DFT results

Formula & Symmetry & System & Method & Remark & Result & measured \\
\hline
ordered ZrTaSe$_{3.5}$Te$_{0.5}$ & Pm & - & PET-OMAD-S (machine-learned potential) & doubtful: it includes the strain energy of another functional's geometry & E$_{f}$ -0.98 eV per atom & - \\
Li$_{3}$ReH$_{6}$ & Fm-3m & - & SCAN & - & magnetization M 0.20 Bohr magnetons per atom & - \\
FeSnPb & Ima2 & no spin & LDA & - & electronic DOS in a window of about ±0.4 eV centered on the Fermi energy 1.316 states/eV per atom & - \\
PtTe & R-3m & +2.25% shear strain between [11-20] and [1-100] & rev-vdW-DF2 & - & theoretical energy band gap 0.00 eV & unstrained PtTe (R-3m): band gap 0 eV (a metal, no gap) \\
ordered W$_{0.5}$Mo$_{0.5}$S$_{0.5}$Te$_{1.25}$Se$_{0.25}$ & Cm & -1.5% biaxial strain in the (001) plane & r2SCAN+D3(BJ) & - & CBM effective mass 0.57 m_e & - \\
Ti2Ni4InGa & P4/mmm & - & HSE06 & doubtful: it relaxed to a cell whose proportions differ from the given one's by over 8% & theoretical energy band gap 0.00 eV & - \\
ordered Ta$_{0.5}$Nb$_{0.5}$Pd$_{3}$ & P-6m2 & -1% biaxial strain in the (11-20) plane & r2SCAN & - & lattice constant a 5.477 Å; cell parameter along the c axis 4.601 Å; density 12.56 g cm⁻³; mean nearest-neighbor separation 2.723 Å; shortest Pd–neighbor distance in the first coordination shell 2.718 Å; distance from palladium to the furthest atom in its first coordination sphere 2.808 Å & - \\
GeH3BCl5PPb & P21/m & at 1 GPa & r2SCAN+rVV10 & - & theoretical energy band gap 1.20 eV & - \\
AuBiTe & C2/c & on the lattice of AuSbTe & HISS & - & theoretical energy band gap 0.63 eV & - \\
HgV$_{2}$O$_{6}$ & Amm2 & - & PBEsol+SOC & - & theoretical energy band gap 1.11 eV & - \\
Ba$_{2}$NiPdO$_{6}$ & R3 & - & r2SCAN & - & theoretical energy band gap 0.91 eV & - \\
Co$_{4}$PtNi$_{5}$ & C2/m & - & SevenNet-0 (machine-learned potential) & - & minimum optical phonon frequency ω$_{min}$ at the Γ point (imaginary modes negative) 87.78 1/cm & - \\